DFT results

With MACE-MPA-0+D3(BJ) (machine-learned potential), we obtain for tetragonal lead titanium oxide a volume of 13 Å^3/atom. In the lab, it shows a volume of 12.66 Å³/atom (90 K, diffraction). Calculations on CdZnSeS [Pmm2] (1 + 1 superlattice) with DFT-PBEsol yield a volume of 24 Å^3/atom.